[hybrid DFT (HSE06)] Ti4AgC2Sb (P-6m2): electronic DOS in a window of about ±0.2 eV centered on the Fermi energy = 0.424 states/eV per atom
[hybrid DFT (HSE06)] Cs2SeI4 (I4/mmm): formation energy per atom = -1.05 eV atom⁻¹
[DFT (r2SCAN)] BeHg2MgTe4 (P-4m2): hole eff. mass (directional harmonic avg.) = 0.205 mₑ
[HISS] InLuSe2 (R3m), +1% (0001) biaxial strain: computed E_gap = 1.27 eV
[optPBE-vdW] antiperovskite SnSr3O, +0.8% [001] uniaxial strain: E(ε) − E(0) = 0.357 meV per atom, uniaxial stress (tension positive) = 0.598 GPa
[HSE06+D3] ZnAt2 (P42/nmc) (remark: without LO-TO splitting): maximum zone-center phonon frequency (no LO-TO splitting) = 197 cm⁻¹
[OFR2] TaAgAl2 (P4/mmm): electronic DOS in a window of about ±0.2 eV centered on the Fermi energy = 0.270 states/eV per atom, average band velocity magnitude at E_F = 5.806 10⁵ m/s
[DFT (r2SCAN)] AuBa (P6_3/mmc): atomic volume = 41.6 Å3/atom; vs measured: AuBa (Pnma): volume 32.83 Å³/atom (diffraction)